First-principles data

ordered ZrSi0.5Ge0.5O4 [#82] by PBE → calculated largest spacing between adjacent energy levels near the Fermi level 4.140 eV, calculated occupied-unoccupied gap 4.140 eV
ordered Ge0.2Si0.8 [#8], germanium-site bismuth (site 2 of 2), 1 in 6 by GFN1-xTB (tight binding) → calculated largest spacing between adjacent energy levels near the Fermi level 0.391 eV, calculated occupied-unoccupied gap 0.000 eV; vs expt.: Ge0.2Si0.8 (alloy, amorphous): optical gap = 1.62 eV (film, hydrogenated (a-Si1-xGex:H), glow discharge)
ordered Cd0.2Zn0.8O [#8], neutral oxygen vacancy defect (site 4 of 5), 30-atom cell by PBEsol → calculated largest spacing between adjacent energy levels near the Fermi level 0.636 eV, calculated occupied-unoccupied gap 0.636 eV
ordered Sn0.2Si0.8C [#160], carbon-site arsenic (site 2 of 5), 1 in 15 by HSE06 → calculated largest spacing between adjacent energy levels near the Fermi level 1.579 eV, calculated occupied-unoccupied gap 0.000 eV
CaZnPI [#160] by PW91 → calculated largest spacing between adjacent energy levels near the Fermi level 1.592 eV, calculated occupied-unoccupied gap 1.592 eV
In3Ga9Te2SeS9 [P31m], neutral Ga-on-S antisite (site 2 of 4), 24-atom cell by vdW-DF-cx (remark: doubtful: the moment doesn't fit the electron count, so bands are partly filled on this k-mesh) → calculated largest spacing between adjacent energy levels near the Fermi level 0.369 eV, calculated occupied-unoccupied gap 0.000 eV
TaNbO5 [#6], niobium-site tungsten, 1 in 4 by PBE → calculated largest spacing between adjacent energy levels near the Fermi level 1.572 eV, calculated occupied-unoccupied gap 0.000 eV
Be3ZnO4 [Amm2] by HSE06@PBE → calculated largest spacing between adjacent energy levels near the Fermi level 5.464 eV, calculated occupied-unoccupied gap 5.464 eV
ordered Cd0.5Mg0.5S0.75Se0.25 [#25], magnesium-site bismuth (next to 4 S), 25% Bi by HSE06 (remark: doubtful) → calculated largest spacing between adjacent energy levels near the Fermi level 0.506 eV, total spin magnetic moment of the cell 0.998 Bohr magnetons
MgCoGeO4 [#74], neutral germanium vacancy defect, 28-atom cell by r2SCAN (remark: doubtful) → calculated largest spacing between adjacent energy levels near the Fermi level 0.882 eV
BN [Fmm2] by HSE06 → calculated largest spacing between adjacent energy levels near the Fermi level 4.640 eV, calculated occupied-unoccupied gap 4.640 eV; vs expt.: BN (hexagonal, P63/mmc): band gap = 5.97 eV (single crystal)
O1-nickel dioxide [#164], neutral fluorine interstitial, 27-atom cell by PBE+D3(BJ) → calculated largest spacing between adjacent energy levels near the Fermi level 0.482 eV, calculated occupied-unoccupied gap 0.000 eV
Sc4Y3N7 [#12], neutral fluorine interstitial, 42-atom cell by PBEsol → calculated largest spacing between adjacent energy levels near the Fermi level 0.234 eV, calculated occupied-unoccupied gap 0.000 eV
CdBeSeTe [#156], tellurium-site bromine, 1 in 9 by PBE → calculated largest spacing between adjacent energy levels near the Fermi level 1.167 eV, calculated occupied-unoccupied gap 0.000 eV
thortveitite (Sc2Si2O7) [C2/m], Sn substituting for Sc, 1 in 10 by r2SCAN → calculated largest spacing between adjacent energy levels near the Fermi level 2.541 eV, calculated occupied-unoccupied gap 0.664 eV
zinc sulphide [#8], neutral sulfur vacancy defect (site 4 of 7), 42-atom cell by HSE06@PBE → calculated largest spacing between adjacent energy levels near the Fermi level 2.847 eV, calculated occupied-unoccupied gap 2.847 eV; vs expt.: undoped ZnS (β, zincblende, F-43m): band gap = 3.84 eV
cryolite-type Na3ScCl6, scandium-site titanium, 1 in 4 by r²SCANh → calculated largest spacing between adjacent energy levels near the Fermi level 2.175 eV, calculated occupied-unoccupied gap 2.168 eV, total spin magnetic moment of the cell 1 Bohr magnetons, maximum local spin moment 0.902 Bohr magnetons
ordered W0.5Mo0.5Se2 [#187] by PBE → calculated largest spacing between adjacent energy levels near the Fermi level 0.784 eV, calculated occupied-unoccupied gap 0.784 eV; vs expt.: W0.5Mo0.5Se2 (monolayer, P63/mmc): optical gap = 1.65 eV (monolayer, 12 K, photoluminescence)
ordered Mg0.5Zn0.5O [#166], neutral oxygen vacancy defect, 28-atom cell by mBJ → calculated largest spacing between adjacent energy levels near the Fermi level 3.727 eV, calculated occupied-unoccupied gap 3.727 eV; vs expt.: Mg0.5Zn0.5O (alloy): band gap = 4.5 eV (film, metastable solid solution)
ordered GaTe0.25Se0.25S0.5 [#156] by HSE06 → calculated largest spacing between adjacent energy levels near the Fermi level 1.217 eV, calculated occupied-unoccupied gap 1.217 eV
corundum-type gallium(III) oxide, oxygen-site nitrogen, 4.17% N by AM05 → calculated largest spacing between adjacent energy levels near the Fermi level 1.698 eV, calculated occupied-unoccupied gap 0.456 eV; vs expt.: undoped Ga2O3 (α, corundum, R-3c): band gap = 5.1 eV
β′-molybdenum(VI) oxide by HSE06@PBE → calculated largest spacing between adjacent energy levels near the Fermi level 3.311 eV, calculated occupied-unoccupied gap 3.311 eV; vs expt.: MoO3 (orthorhombic alpha-MoO3, Pnma): band gap = 3.2 eV
Sb2Se2Te [R3m] by rVV10 → calculated largest spacing between adjacent energy levels near the Fermi level 0.477 eV, calculated occupied-unoccupied gap 0.477 eV
ordered Mg0.5Zn0.5SnO3 [#146] by PBEsol → calculated largest spacing between adjacent energy levels near the Fermi level 1.919 eV, calculated occupied-unoccupied gap 1.919 eV
ordered AlSe0.5S0.5, selenium-site bromine in a sheet, 1 in 9 by HSE06 → calculated largest spacing between adjacent energy levels near the Fermi level 2.214 eV, calculated occupied-unoccupied gap 0.290 eV, maximum local spin moment 0.008 Bohr magnetons
ordered Ge1.5Si1.5N4 [#9] by r2SCAN → calculated largest spacing between adjacent energy levels near the Fermi level 3.585 eV, calculated occupied-unoccupied gap 3.585 eV
zinc thioaluminate [#227] by PBE0@PBE → calculated largest spacing between adjacent energy levels near the Fermi level 4.124 eV, calculated occupied-unoccupied gap 4.124 eV; vs expt.: band gap = 3.5 eV (single crystal, 300 K, optical absorption edge)
LGSe [#33], selenium-site antimony (site 1 of 2), 1 in 16 by HSE06@PBE (remark: doubtful) → calculated largest spacing between adjacent energy levels near the Fermi level 1.284 eV; vs expt.: undoped LiGaSe2 (Pna21): band gap = 3.3 eV (powder, diffuse reflectance)
InGa2Al3N6 [#6], neutral gallium interstitial, 24-atom cell by r2SCAN → calculated largest spacing between adjacent energy levels near the Fermi level 0.798 eV, calculated occupied-unoccupied gap 0.000 eV
tetragonal platinum(II) sulfide, neutral sulfur vacancy defect, under -0.75% of biaxial strain in the (001) plane, 32-atom cell by PBE0@PBE → calculated largest spacing between adjacent energy levels near the Fermi level 2.181 eV, calculated occupied-unoccupied gap 2.181 eV; vs expt.: PtS (tetragonal, B17, P42/mmc): band gap = 0.64 eV (polycrystal, thermal gap, p-type)
Li4GeSiS6 [Cm], Zn substituting for Li (site 2 of 2), 1 in 12 by HSE06@PBE → calculated largest spacing between adjacent energy levels near the Fermi level 1.854 eV, calculated occupied-unoccupied gap 0.884 eV, total spin magnetic moment of the cell 0.999 Bohr magnetons, maximum local spin moment 0.159 Bohr magnetons
Y3InN4 [#166], yttrium-site zirconium (site 1 of 2), 1 in 12 by LAK → calculated largest spacing between adjacent energy levels near the Fermi level 1.360 eV, calculated occupied-unoccupied gap 0.000 eV